DFT results

Al6CuNi5 in Immm by DFT-PBEsol -> D_calc 5.181 g cm⁻³, ⟨dNN⟩ 2.428 Å, lattice parameter a 4.939 Å, b lattice parameter 8.011 Å, c 8.407 Å, average distance between Cu and its 10 nearest neighbours 2.463 Å
WNbS2Se2 in P-6m2 by r2SCAN+D3(BJ) -> D_calc 6.933 g cm⁻³, ⟨dNN⟩ 2.501 Å, lattice parameter a 3.301 Å, c 12.66 Å, mean distance between the niobium site and the 6 closest atoms 2.565 Å
B11 TiAu in P4/nmm, #129 by DFT-PBEsol -> D_calc 12.40 g cm⁻³, ⟨dNN⟩ 2.701 Å, lattice parameter a 3.303 Å, c 6.009 Å, mean distance between the titanium site and the 12 closest atoms 2.901 Å [measured: a = 3.335, c = 6.028 Å]
SrCaO₂ in Pnma, #62 by DFT-r2SCAN -> D_calc 4.199 g cm⁻³, ⟨dNN⟩ 2.349 Å, lattice parameter a 6.075 Å, b lattice parameter 3.508 Å, c 11.86 Å, mean distance between the calcium site and the 4 closest atoms 2.278 Å
BaPbBiTaO₆ in Cm, #8 by DFT-r2SCAN -> D_calc 8.812 g cm⁻³, ⟨dNN⟩ 2.122 Å, lattice parameter a 10.22 Å, b lattice parameter 5.950 Å, c 6.239 Å, angle between the a and c axes of the conventional cell 124.4 °
GaSb in P4₂/mnm, #136 by DFT-r2SCAN -> D_calc 5.206 g cm⁻³, ⟨dNN⟩ 2.644 Å, lattice parameter a 7.501 Å, c 4.341 Å, mean distance between the antimony site and the 4 closest atoms 2.664 Å [measured: GaSb (F-43m): density = 5.6 g/cm³]
YRuZnSi₂ in I4̄m2, #119 by DFT-r2SCAN -> D_calc 6.290 g cm⁻³, ⟨dNN⟩ 2.541 Å, lattice parameter a 3.994 Å, c 10.31 Å, mean distance between the zinc site and the 4 closest atoms 2.429 Å
Ti₃O in R3̄c, #167 by DFT-r2SCAN -> D_calc 4.877 g cm⁻³, ⟨dNN⟩ 2.065 Å, lattice parameter a 5.132 Å, c 14.29 Å, average distance between Ti and its 2 nearest neighbours 2.065 Å
Na₂ZnCl₄ in Cmmm, #65 by DFT-r2SCAN -> D_calc 2.540 g cm⁻³, ⟨dNN⟩ 2.560 Å, lattice parameter a 8.059 Å, b lattice parameter 11.00 Å, c 3.734 Å, mean distance between the zinc site and the 6 closest atoms 2.497 Å
Cs₂BaSrBi₂ in P4̄m2, #115 by DFT-HSE06 -> D_calc 4.718 g cm⁻³, ⟨dNN⟩ 3.616 Å, average distance between Sr and its 4 nearest neighbours 3.479 Å, average distance between Ba and its 4 nearest neighbours 3.479 Å
vacancy-ordered double perovskite Cs2SnBr6 in Fm-3m by DFT-r2SCAN -> D_calc 4.330 g cm⁻³, ⟨dNN⟩ 2.909 Å, lattice parameter a 10.98 Å, mean distance between the tin site and the 6 closest atoms 2.630 Å [measured: a = 10.77 Å (K2PtCl6 type)]
LaYMo₂N₆ in Pm, #6 by DFT-HSE06 -> D_calc 5.237 g cm⁻³, ⟨dNN⟩ 1.948 Å, lattice parameter a 5.654 Å, b lattice parameter 3.765 Å, c 7.922 Å, angle between the a and c axes of the conventional cell 108.7 °
Ca₂InPN₄ in Pmn2₁, #31 by DFT-r2SCAN -> D_calc 4.091 g cm⁻³, ⟨dNN⟩ 1.861 Å, lattice parameter a 6.642 Å, b lattice parameter 6.379 Å, c 5.403 Å, mean distance between the calcium site and the 4 closest atoms 2.344 Å
Au₂ZnGeTe₄ in I4̄2m, #121 by DFT-r2SCAN -> D_calc 7.190 g cm⁻³, ⟨dNN⟩ 2.681 Å, lattice parameter a 6.191 Å, c 12.56 Å, mean distance between the gold site and the 4 closest atoms 2.709 Å
Heusler MgNi₂In by DFT-r2SCAN -> D_calc 7.440 g cm⁻³, ⟨dNN⟩ 2.649 Å, lattice parameter a 6.118 Å, mean distance between the magnesium site and the 8 closest atoms 2.649 Å [measured: a = 6.167 Å (Cu2MnAl type)]
LiZn₂AlS₄ in I4̄2m, #121 by DFT-r2SCAN -> D_calc 3.107 g cm⁻³, ⟨dNN⟩ 2.297 Å, lattice parameter a 5.453 Å, c 10.53 Å, mean distance between the lithium site and the 4 closest atoms 2.399 Å
Pd₂PtIn₃ in P3̄m1, #164 by DFT-r2SCAN -> D_calc 11.85 g cm⁻³, ⟨dNN⟩ 2.796 Å, average distance between Pd and its 8 nearest neighbours 2.844 Å, average distance between Pt and its 8 nearest neighbours 2.827 Å
Zr₆PdSi₂ in P6̄2m, #189 by DFT-r2SCAN -> D_calc 6.557 g cm⁻³, ⟨dNN⟩ 2.798 Å, lattice parameter a 7.588 Å, c 3.605 Å, mean distance between the palladium site and the 6 closest atoms 2.697 Å
Y₂SH₄ in R3̄m, #166 by DFT-r2SCAN -> D_calc 4.263 g cm⁻³, ⟨dNN⟩ 2.273 Å, lattice parameter a 3.718 Å, c 20.88 Å, mean distance between the yttrium site and the 7 closest atoms 2.256 Å
dhcp Pd by DFT-r2SCAN -> D_calc 11.78 g cm⁻³, ⟨dNN⟩ 2.758 Å, lattice parameter a 2.758 Å, c 9.113 Å, shortest Pd–X distance (X any atom) 2.758 Å [measured: Pd (Fm-3m): density = 12 g/cm³ (near STP)]
Nb₂RuCo in P4/mmm, #123 by DFT-r2SCAN -> D_calc 9.653 g cm⁻³, ⟨dNN⟩ 2.707 Å, lattice parameter a 4.106 Å, c 3.528 Å, mean distance between the cobalt site and the 12 closest atoms 2.772 Å
Mg2Hf2GeO8 in C2 by DFT-r2SCAN -> D_calc 6.515 g cm⁻³, ⟨dNN⟩ 1.976 Å, lattice parameter a 10.14 Å, b lattice parameter 5.990 Å, c 5.239 Å, angle between the a and c axes of the conventional cell 103.8 °
Ta₈ZrNb in P1̄, #2 by DFT-r2SCAN -> D_calc 14.66 g cm⁻³, ⟨dNN⟩ 2.846 Å, lattice parameter a 5.526 Å, b lattice parameter 5.532 Å, c 6.649 Å, average distance between Nb and its 8 nearest neighbours 2.896 Å
Li₃YSc₂S₃Te₃ in P31m, #157 by DFT-r2SCAN -> D_calc 3.781 g cm⁻³, ⟨dNN⟩ 2.535 Å, lattice parameter a 7.062 Å, c 6.901 Å, average distance between Y and its 3 nearest neighbours 2.728 Å, average distance between Sc and its 3 nearest neighbours 2.592 Å
Li₃O in P3̄1m, #162 by DFT-r2SCAN -> D_calc 1.037 g cm⁻³, ⟨dNN⟩ 1.873 Å, lattice parameter a 5.142 Å, c 5.147 Å, mean distance between the lithium site and the 2 closest atoms 1.873 Å
Li6SbAs in P4/mmm, 1 + 1 superlattice by DFT-PBEsol -> D_calc 3.176 g cm⁻³, ⟨dNN⟩ 2.702 Å, lattice parameter a 4.448 Å, c 6.298 Å, average distance between Sb and its 8 nearest neighbours 2.774 Å, average distance between As and its 8 nearest neighbours 2.678 Å
Y₄GeO₈ in C2/m, #12 by DFT-r2SCAN -> D_calc 5.075 g cm⁻³, ⟨dNN⟩ 2.063 Å, lattice parameter a 13.67 Å, b lattice parameter 3.376 Å, c 9.900 Å, angle between the a and c axes of the conventional cell 127.2 ° [measured: Y4GeO8 (phase not stated): density = 5.1 g/cm³]
Re₂MoS₃Se₂Te in Cm, #8 by r2SCAN+D3(BJ) -> D_calc 7.746 g cm⁻³, ⟨dNN⟩ 2.421 Å, lattice parameter a 17.65 Å, b lattice parameter 3.176 Å, c 6.764 Å, angle between the a and c axes of the conventional cell 106.0 °
ScY2P in R-3m by DFT-r2SCAN -> D_calc 3.775 g cm⁻³, ⟨dNN⟩ 2.952 Å, lattice parameter a 3.779 Å, c 27.08 Å, mean distance between the scandium site and the 12 closest atoms 3.688 Å
La₃InO in P4/mmm, #123 by DFT-r2SCAN -> D_calc 6.976 g cm⁻³, ⟨dNN⟩ 2.720 Å, lattice parameter a 3.683 Å, c 9.609 Å, mean distance between the indium site and the 8 closest atoms 3.473 Å
SrAgAsO₄ in Cmcm, #63 by DFT-HSE06 -> D_calc 5.168 g cm⁻³, ⟨dNN⟩ 1.894 Å, lattice parameter a 6.125 Å, b lattice parameter 9.711 Å, c 7.225 Å, mean distance between the strontium site and the 6 closest atoms 2.504 Å
CdSe in P42/mnm by DFT-r2SCAN -> D_calc 5.240 g cm⁻³, ⟨dNN⟩ 2.630 Å, lattice parameter a 7.449 Å, c 4.373 Å, average distance between Se and its 4 nearest neighbours 2.661 Å [measured: CdSe (cadmoselite, wurtzite type, P63mc): density = 5.66 g/cm³ (X-ray density)]